Task: estimate the MACE-MPA-0+D3(BJ) (machine-learned potential) result for tungsten triselenide [P-42₁m, tetragonal] (-1.6% isotropic strain within the (001) plane) (remark: doubtful: it relaxed to a cell whose proportions differ from the given one's by over 8%).
Answer: strain energy 1.663 meV atom⁻¹ and mean in-plane normal stress in the tension-positive convention -0.591 GPa

As measured, BaRuO3 (R-3m) has a volume of 13.78 Å³/atom (diffraction).
Q: What does PET-OMat-S (machine-learned potential) give for cubic perovskite barium ruthenium trioxide?
A: The mean atomic volume is 13.3 Å³ per atom.

Task: estimate the rev-vdW-DF2 result for molybdenum(IV) oxide [I4₁/amd, tetragonal].
Answer: magnetic moment per atom 0.61 μB/atom

Measurements on TiO2 (anatase, I41/amd) find an electron mass of 1 m_e (approximate).
Task: estimate the DFT (PBEsol) result for brookite titanium(IV) oxide.
Answer: conduction-band effective mass 1.41 mₑ

Task: estimate the rigid-ion Morse (force field) result for BaSrZr₂O₆ [Imm2, orthorhombic] (pressure: 8 GPa).
Answer: mean atomic volume 13.9 Å³ per atom

Q: What does DFT (PBEsol) give for CdSnSiGeO₇ [P1, triclinic] (-2.4% [010] uniaxial strain) (remark: doubtful)?
A: The orientationally averaged effective hole mass (harmonic average) is 2.097 mₑ.

Q: What does DFT (PBE) give for Ta3W2C5 [I4/mmm] (+0.8% biaxial strain in the (001) plane)?
A: The mean atomic volume is 11.1 Å³ per atom.

Task: estimate the DFT (PBE) result for TaW₅ [Cmmm, orthorhombic].
Answer: mean atomic volume 16.4 Å³ per atom

Measurements on Al2Cu (I4/mcm) find a volume of 14.96 Å³/atom (diffraction).
Task: estimate the PBEsol+D3(BJ) result for fluorite-type Al₂Cu.
Answer: mean atomic volume 15.2 Å³ per atom

Task: estimate the MACE-MPA-0 (machine-learned potential) result for TiAlO₃ [R3c, rhombohedral].
Answer: incompressibility 197 GPa

Experiment gives unstrained SiC (cubic, F-43m) a smallest direct gap of 6.0 eV (300 K).
Q: What does PBEsol+D3(BJ) give for 4H-carborundum (+0.5% [0001] uniaxial strain)?
A: The calculated lowest direct band-gap energy E_dir is 3.436 eV.

Task: estimate the MACE-MPA-0 (machine-learned potential) result for InGa₆Sb₇ [Imm2, orthorhombic] (uniaxial ε_[010] = +1.5%, ε_⊥ = 0).
Answer: strain energy 1.821 meV atom⁻¹ and longitudinal stress in uniaxial tension (+) or compression (−) 1.252 GPa

Q: What does MACE-MPA-0 (machine-learned potential) give for W₂MoSi₆ [C222, orthorhombic]?
A: The VRH shear modulus G is 187.4 GPa, the Young's modulus (Voigt–Reuss–Hill average) is 466.1 GPa, the ν (Hill average) is 0.244, the v_L (polycrystal) is 7.974 km/s, the isotropic aggregate V_S is 4.642 km/s and the Debye temperature derived from elastic moduli is 645.3 K.

Q: What does RPBE give for a sheet of LaOBiS2 (+3% biaxial strain in its plane)?
A: The EA is 4.38 eV.

Q: What does PET-MAD-S 1.6 (machine-learned potential) give for Au₂CuAl [I-4m2, tetragonal]?
A: The min. optical phonon freq. at Γ (imag. as negative) is 78.85 cm⁻¹.

Task: estimate the PET-OMat-S (machine-learned potential) result for MnPtIn [P6₃/mmc, hexagonal].
Answer: enthalpy of formation -0.25 eV/atom

Experimentally, Ga2O3 (C2/m) has a formation enthalpy of -256 kcal/mol.
Task: estimate the DFT (r2SCAN) result for alpha-gallium sesquioxide (remark: doubtful: it includes the strain energy of another functional's geometry).
Answer: enthalpy of formation -2.06 eV/atom

Q: What does PBEsol0 give for YSc2N3 [P-3m1] (+2% uniaxial strain along [0001], other dimensions held)?
A: The calculated lowest direct band-gap energy E_dir is 2.445 eV.

Q: What does PET-OMat-S (machine-learned potential) give for CdMg3O4 [Cm]?
A: The mean atomic volume is 13.3 Å³ per atom.

Task: estimate the DFT (PBE) result for TaNi2 [I4/mmm] (remark: without LO-TO splitting).
Answer: top zone-centre optical mode 248 cm⁻¹

Task: estimate the DFT (PBE) result for In₂Sc₅AlN₈ [P3m1, trigonal] (at the lattice parameters of In₂Ga₅AlN₈).
Answer: orientationally averaged effective hole mass (harmonic average) 0.819 mₑ

Task: estimate the PBE+D3(BJ) result for Al₂SeS [R3m, rhombohedral] (R3m ordered phase, 33% dissimilar pairs).
Answer: mean atomic volume 22.9 Å³ per atom

Q: What does MACE-MPA-0 (machine-learned potential) give for PdNi₅GeSi₅ [Pmm2, orthorhombic] (remark: doubtful)?
A: The enthalpy of formation is -0.39 eV/atom.

Q: What does HSE06@PBE give for AlB3N4 [Pmm2] (at 1 GPa)?
A: The calculated lowest direct band-gap energy E_dir is 4.133 eV.

Q: What does PBE+D3(BJ) give for Sn₃GeSi₂N₈ [Pm, monoclinic] (-1.6% isotropic strain within the (010) plane)?
A: The strain energy is 6.408 meV atom⁻¹ and the mean in-plane normal stress in the tension-positive convention is -4.739 GPa.

Task: estimate the DFT (PBE) result for Nb₂BAs [P6₃/mmc, hexagonal] (at the lattice parameters of Nb₂CAs).
Answer: N(E) within ~0.2 eV of E_F 0.302 states/eV per atom

Q: What does PET-OMat-S (machine-learned potential) give for Ga3SbAs2 [P3m1]?
A: The mean atomic volume is 25.9 Å³ per atom.

As measured, Zn2V2O7 (C2/m) has a volume of 12.71 Å³/atom (diffraction).
Task: estimate the DFT (PBEsol) result for beta-zinc pyrovanadate [C2/m, monoclinic].
Answer: mean atomic volume 12.0 Å³ per atom

Q: What does MACE-MPA-0 (machine-learned potential) give for KLaCr₂O₆ [P4/mmm, tetragonal]?
A: The min. optical phonon freq. at Γ (imag. as negative) is -114.1 cm⁻¹.

Q: What does PET-OMAD-S (machine-learned potential) give for Al₅InN₆ [P31m, trigonal] (-1.5% isotropic strain within the (0001) plane) (remark: without LO-TO splitting)?
A: The top zone-centre optical mode is 770 cm⁻¹.

Task: estimate the PBE+D3(BJ) result for InGaAl₂O₆ [R3, rhombohedral].
Answer: orientationally averaged effective hole mass (harmonic average) 1.863 mₑ

Task: estimate the PBEsol+D3(BJ) result for Ga₅Al₃Se₈ [P3m1, trigonal] (-2% isotropic strain within the (0001) plane).
Answer: orientationally averaged effective hole mass (harmonic average) 0.383 mₑ